DFT results

| Compound | Space group | Case | Theory | Remark | Mean atomic volume [Å³/atom] | experiment |
|---|---|---|---|---|---|---|
| BiRuTi₂O₆ | R3, rhombohedral | at 5 GPa | DFT (PBEsol) | - | 11.0 | - |
| WZ AlAs | - | - | revTPSS | - | 23.0 | AlAs (F-43m): volume 22.67 Å³/atom (diffraction) |
| ordered SnSe₀.₂Te₀.₈ | R3̄m, rhombohedral | -0.5% biaxial strain parallel to (0001) | DFT (PBEsol) | - | 29.9 | - |
| InS | R3m, rhombohedral | - | PET-OMAD-S+D3(BJ) (machine-learned potential) | - | 24.5 | InS (Pnnm): volume 23.29 Å³/atom (diffraction) |
| Ni₃Ag₃Al₂ | Pmm2, orthorhombic | - | EAM (force field) | - | 15.1 | - |
| VCo₂Pb | Fm3̄m, cubic | - | DFT (PBE) | - | 14.4 | - |
| WMoPt₃Al₇ | P312, trigonal | - | PET-OMat-S (machine-learned potential) | - | 15.3 | - |
| GeBiGaTe₄ | I4̄m2, tetragonal | - | DFT (PBE) | - | 31.1 | - |
| TmLi₂In | Fm3̄m, cubic | - | PBE+U | doubtful: the cell isn't fully relaxed | 22.5 | - |
| ZrTi₂N₃ | P3̄m1, trigonal | P3̄m1 ordered phase, 33% dissimilar pairs | PET-OMat-S (machine-learned potential) | - | 10.5 | - |
| PbC | R-3m | - | AM05 | - | 21.4 | - |
| InGa4N5 | R3m | -1.5% biaxial strain in the (0001) plane | PET-OMat-S (machine-learned potential) | - | 12.3 | - |
| vysotskite (PdS) | P4₂/m, tetragonal | at 12 GPa | MACE-MPA-0 (machine-learned potential) | - | 16.6 | PdS (P42/m) at ambient pressure: volume 17.07 Å³/atom (diffraction) |
| Ca2SnPCl3 | P4/mmm | - | DFT (r2SCAN) | - | 27.0 | - |
| Al2GaP3 | Cc | -1.5% biaxial strain in the (001) plane | DFT (PBEsol) | - | 19.9 | - |
| HfZrSi₂O₈ | I4̄m2, tetragonal | - | DFT (PBEsol) | - | 10.8 | - |
| alpha-cristobalite SiO₂ | - | - | DFT (PBEsol) | - | 12.7 | volume 14.35 Å³/atom (diffraction) |
| Ti₂CN | C2/m, monoclinic | chemically ordered, C2/m | DFT (PBEsol) | - | 9.6 | - |
| BiSbSeTe2 | C2/m | C2/m order with 67% unlike pairs | PBEsol+D3(BJ) | - | 29.1 | - |
| Fe₂CoNi | P4/mmm, tetragonal | - | DFT (PBEsol) | - | 11.0 | - |
| Cu2CoSn | Fm-3m | - | DFT (PBEsol) | not the ground state | 13.3 | - |
| TiTaC₂ | P6₃mc, hexagonal | - | DFT (PBE) | - | 12.4 | - |
| Tl₃SbS₃ | R3m, rhombohedral | [112̄0] axis strained uniaxially by +0.75% | DFT (r2SCAN) | - | 29.1 | - |
| MgZnO2 | Cm | -2.4% uniaxial strain along [010] | SevenNet-0 (machine-learned potential) | - | 12.3 | - |
| AgCuCl₂ | P3m1, trigonal | - | DFT (PBEsol) | - | 21.4 | - |
| Li₆CdIn₅ | P3m1, trigonal | -1.6% biaxial strain parallel to (0001) | MACE-MPA-0 (machine-learned potential) | - | 19.3 | - |
| ordered Al₀.₂₅Ga₀.₇₅P | R3m, rhombohedral | - | SevenNet-0 (machine-learned potential) | - | 20.9 | - |
| PdAgCuIn | P3m1, trigonal | - | optB86b-vdW | - | 16.6 | - |
| Zr3S4 | Cmmm | - | DFT-LDA | - | 18.4 | - |
| Cs₄BiTaCl₁₂ | R3̄m, rhombohedral | +1% biaxial strain parallel to (0001) | PET-MAD-S 1.6+D3(BJ) (machine-learned potential) | - | 31.8 | - |
| MgAg₂SiS₄ | I4̄, tetragonal | +4.5% biaxial strain parallel to (001) | BLYP | - | 24.1 | - |
| ReTe₂ | R3m, rhombohedral | at 1.5 GPa | rev-vdW-DF2 | - | 25.1 | - |